First-principles data

## rhombohedral Hf2 S6 Zr1 (space group No. 148), ε_biax = +1.5% in the (0001) plane
PBE0@PBE results
theoretical band-gap energy: 2.5 eV

## Rb4GeS4 (space group P-43m), -3% biaxial strain in the (001) plane
HSE06@PBE results
theoretical minimum direct energy gap: 3.518 eV

## monoclinic ordered PbS0.5Se0.5 (space group No. 12)
DFT (PBEsol) results
lattice constant a: 14.08 Å
lattice parameter b: 4.245 Å
c-axis length: 7.348 Å
ρ_calc: 8.069 g cm⁻³
average nearest-neighbor distance: 2.981 Å
angle β between the conventional lattice vectors a and c: 99.99 deg

## zinc-blende SiGe (space group F-43m)
DFT (PBE) results
bulk modulus B0: 74 GPa

## nickel thiophosphate (NiPS3), two-dimensional (2D) nanosheet, under an in-plane biaxial strain of +4.5%
DFT (PBEsol) results
remark: doubtful
density of states within about 0.2 eV of the Fermi energy: 0.694 states/eV per atom
energy relative to the unstrained structure: 40.34 meV atom⁻¹
mean in-plane 2D stress (positive = tensile): 4.612 N/m

## orthorhombic Ag3Sn, uniaxial [001] strain of -1.6%
DFT-LDA results
atomic volume: 17 A^3/atom
experimental value: unstrained Ag3Sn (Pmmn): volume = 18.49 Å³/atom (diffraction)

## perovskite potassium trifluoronickelate, ε_biax = +1.6% in the (001) plane
r2SCAN meta-GGA results
remark: doubtful
atomic volume: 13 A^3/atom

## cubic F3 Hg1 Mg1 (space group No. 221)
DFT (PBEsol) results
density of states within about 0.2 eV of the Fermi energy: 0.436 states/eV per atom